{"formula": "GeO₂", "sg": "P4₂/mnm", "case": "on the lattice of TiO2", "xc": "DFT-LDA", "calculated direct band gap [eV]": 0.501, "experiment": "unstrained GeO2 (rutile, P42/mnm): band gap 4.68 eV (10 K, optical absorption)"}
{"formula": "Mg₄O₇Zn₃", "sg": "Imm2", "case": "+2% biaxial strain in the (010) plane", "xc": "MACE-MPA-0+D3(BJ) (machine-learned potential)", "cell volume per atom [Å³ per atom]": 9.8}
{"formula": "Hf₂N₃Nb", "sg": "P-3m1", "xc": "DFT (PBEsol)", "calculated density [g/cm^3]": 12.32, "average nearest-neighbour interatomic distance [Å]": 2.213, "cell parameter a [Å]": 3.154, "length of lattice vector c [Å]": 7.691, "mean distance between the hafnium site and the 6 closest atoms [Å]": 2.226}
{"formula": "C₃TaTiW", "sg": "C2", "xc": "DFT (PBEsol)", "calculated energy gap [eV]": 0.00}
{"formula": "BiGePd₂", "sg": "Cm", "case": "at 7.5 GPa", "xc": "DFT (PBE)", "D(E) averaged from about 0.2 eV below to about 0.2 eV above E_F [states/eV per atom]": 0.325}
{"formula": "B₂CNi₂Pr", "sg": "I4/mmm", "case": "+1.2% biaxial strain in the (110) plane", "xc": "DFT (PBEsol)", "remark": "doubtful: the cells may be in different spin or electronic states, so their differences needn't come from the stated change", "magnetic moment per atom [μ_B/atom]": 0.35}
{"formula": "ordered In₀.₇₅Ga₀.₂₅As", "sg": "P-43m", "xc": "SevenNet-0 (machine-learned potential)", "lowest optical-branch frequency at the BZ center (negative for an imaginary mode) [cm^-1]": 61.80}
{"formula": "PrMnCo", "sg": "Ima2", "case": "+2.4% biaxial strain in the (001) plane", "xc": "MACE-MPA-0 (machine-learned potential)", "remark": "doubtful: it relaxed to a cell whose proportions differ from the given one's by over 8%", "cell volume per atom [Å³ per atom]": 18.1}
{"formula": "HfN₄Ta₃", "sg": "R-3m", "xc": "DFT (PBEsol)", "D(E) averaged from about 0.2 eV below to about 0.2 eV above E_F [states/eV per atom]": 0.358}
{"formula": "CNSc₂", "sg": "P4/mmm", "xc": "DFT (PBE)", "remark": "without LO-TO splitting", "highest phonon wavenumber at q = 0 (without LO–TO splitting) [cm^-1]": 505}
{"formula": "MoSTe", "case": "atomically thin sheet", "xc": "PBEsol+D3(BJ)", "calculated direct band gap [eV]": 1.645}
{"formula": "C15 ZrFe2", "sg": "Fd-3m", "xc": "EAM (force field)", "G_Hill [GPa]": 101.8, "modulus of elasticity (Hill average) [GPa]": 262.9, "C11 [GPa]": 328.6, "C12 [GPa]": 149.5, "C44 [GPa]": 111.0, "ν_VRH": 0.291, "experiment": "shear modulus 75.6 GPa (longitudinal and transverse sound velocities), Young's modulus 186 GPa (polycrystal, sound velocities), Poisson's ratio 0.26 (polycrystal, derived from the sound-velocity E and G of Okada et al.)"}